First-principles data

| crystal | symmetry | method | result | experimental value |
|---|---|---|---|---|
| zinc blende BP | - | PBE0 | TO phonon at Γ 846 cm⁻¹ | zone-centre TO phonon = 98.8 meV |
| Th2S3 | Pnma | B3LYP | lattice constant a 10.949 Å; lattice constant b 3.970 Å; lattice constant c 11.279 Å | a = 10.99, b = 3.96, c = 10.85 Å (diffraction, on the paper's own axes) |